MACE-MPA-0 (machine-learned potential) predicts that an Ag₅BiTe₆(010) slab in C2/m, monoclinic (18.6 Å thin film) has a surface energy of 0.32 J/m².

vdW-DF2 predicts that a P_B center in Ru₇B₃ in P6₃mc, hexagonal (substituted fraction x = 1/12) has a density of states within about 0.4 eV of the Fermi level of 0.899 states/eV per atom.

r²SCAN predicts that the (110) surface of Ti2TaGe in P4/mmm (7.0 Å film) has a computed band gap of 0.00 eV.

r²SCAN predicts that WC-type RuB has a volume of 10.1 Å³ per atom.

MS0 predicts that a Fe_Mn center (8-fold site) in Ti₂WMn₃ in P4/mmm, tetragonal (with 16.7% iron) has a net spin moment of the cell of 0.001 μB and a largest spin moment on one atom of 0.007 μB.

GGA-PBEsol gives a P_C center (site 1 of 4) in Si₇C₄Ge₃ in P1, triclinic (substituted fraction x = 1/8) a lattice constant a of 3.112 Å, a lattice constant b of 4.732 Å, a lattice constant c of 13.69 Å, a mean distance from the doped site to its 4 nearest neighbours of 2.281 Å and a change in volume per atom of 1.343 %.

r²SCAN predicts that a Ta_Pb center in galena (PbS) in Fm3̄m, cubic (substituted fraction x = 1/16) has a substitution energy of 2.03 eV.

HSE06 predicts that a V_Sr⁰ center (9-fold site) in Sr₅Ge₂Sb in Fmmm, orthorhombic (supercell of 32 atoms) has a density of states within about 0.4 eV of the Fermi level of 0.226 states/eV per atom.

GGA-PBEsol predicts that Ba3FeSb2O6 in P-3m1 (remark: not the ground state) has an elastic constant C13 of 36.35 GPa, an elastic constant C33 of 175.5 GPa, an elastic constant C44 of 31.86 GPa, a largest spin moment on one atom of 3.498 μB, a Poisson's ratio (Hill average) of 0.306 and a longitudinal speed of sound in a polycrystal of 4.442 km/s.

PBEsol+DMFT gives a double perovskite Ca₂FeMoO₆(010) slab (5.5 Å thin film) a largest lasting moment of a d shell in the paramagnet of 4.666 μB and a largest instantaneous moment of a d shell of 4.701 μB.

r²SCAN predicts that SbScO₃ in R3m, rhombohedral has an elastic constant C44 of 25.72 GPa, a Poisson's ratio (Hill average) of 0.318, a longitudinal speed of sound in a polycrystal of 5.343 km/s, a transverse speed of sound in a polycrystal of 2.761 km/s and an elastic Debye temperature of 374.4 K.

GGA-PBEsol gives Fr2MgF4 in I4/mmm an elastic Debye temperature of 189.9 K.

LDA gives a Cd₃Zn₂S₃Se₂(100) slab in Imm2, orthorhombic (8.1 Å thin film) a computed band gap of 1.47 eV.

r²SCAN gives Se substituting for Te in Pd5Ag2Te in I4mm (1 in 4) a substitution energy of 0.56 eV.

r²SCAN gives a V_Nb⁰ center in ZnNbF₆ in R3̄, rhombohedral (32-atom supercell, referenced to the pure elements) (remark: doubtful) a formation energy of 7.79 eV.

In experiments on Zn2TaN3 (alloy, P63mc), the band gap is 2.4 eV (film, UV-Vis absorption). SCAN predicts that a Zn₂TaN₃(100) slab in Cmc2₁, orthorhombic (14.6 Å thin film) has a computed band gap of 2.58 eV.